DFT results

C₅Si₇ (P3m1); optB88-vdW (remark: doubtful: it includes the strain energy of another functional's geometry); energy of formation: 0.49 eV per atom
jervisite (NaScSi₂O₆); SCAN (remark: doubtful: it includes the strain energy of another functional's geometry); energy of formation: -3.23 eV per atom
TiO2 (P3221); SevenNet-l3i5+D3(BJ) (machine-learned potential); energy of formation: -2.93 eV per atom [experiment: TiO2 (P42/mnm): formation enthalpy = -943.9 kJ/mol, or -3.261 eV/atom (298 K, CODATA review of thermochemical data)]
ordered VS₀.₅Se₁.₅ (P3m1); PBE (remark: doubtful: it includes the strain energy of another functional's geometry); energy of formation: -0.74 eV per atom
MgNi₃O₄ (R-3m); WC (remark: doubtful: it includes the strain energy of another functional's geometry); energy of formation: -1.38 eV per atom
HfSnO₄ (P-4m2); SevenNet-l3i5+D3(BJ) (machine-learned potential); energy of formation: -2.59 eV per atom
ordered Sn₁.₅Ge₀.₅C (I-4m2); r²SCAN; energy of formation: 0.60 eV per atom
Cs4IrPtF12 (P-3m1); PW91 (remark: doubtful: it includes the strain energy of another functional's geometry); energy of formation: -2.38 eV per atom
Ti₂ZrNbSi₄ (Pm); PET-OMat-S (machine-learned potential); energy of formation: -0.76 eV per atom
Ca3GaN3 (P4/mmm); PBEsol; energy of formation: -0.82 eV per atom
YNbSe₂Te₂ (P-6m2); PET-MAD-S 1.6 (machine-learned potential) (remark: doubtful: it includes the strain energy of another functional's geometry); energy of formation: -0.96 eV per atom
Zn₂GeSiN₄ (P2₁); PET-OMAD-S (machine-learned potential); energy of formation: -0.63 eV per atom
Ta6BSi2 (P-62m); PET-OMat-S (machine-learned potential); energy of formation: -0.50 eV per atom
W₃NbSi₈ (C2/m); PBE; energy of formation: -0.33 eV per atom
In₂AlAs₃ (C222₁); PET-OMAD-S+D3(BJ) (machine-learned potential); energy of formation: -0.20 eV per atom
KTl₆VO₆ (R-3m); PBE+U; energy of formation: -1.08 eV per atom